According to r²SCAN, CaAl2B2O7 (space group R32, rhombohedral) (pressure: 4 GPa) has a lowest ω_opt(Γ) (< 0 if imaginary) of -56.97 cm^-1, a mean high-frequency relative permittivity of 2.413, an orientationally averaged refractive index in the long-wavelength limit of 1.553 and a ne − no of -0.069.
At the LC-ωPBE level, bismuth niobate (BiNbO4) (space group C2/c, monoclinic) (biaxial ε∥ = +1%, (001) plane) (remark: without LO-TO splitting) shows a highest-frequency Γ mode without LO–TO splitting of 803 cm^-1. In the lab, unstrained BiNbO4 (Pnna) shows a highest zone-centre phonon of 894 cm⁻¹ (powder, Raman scattering at room temperature).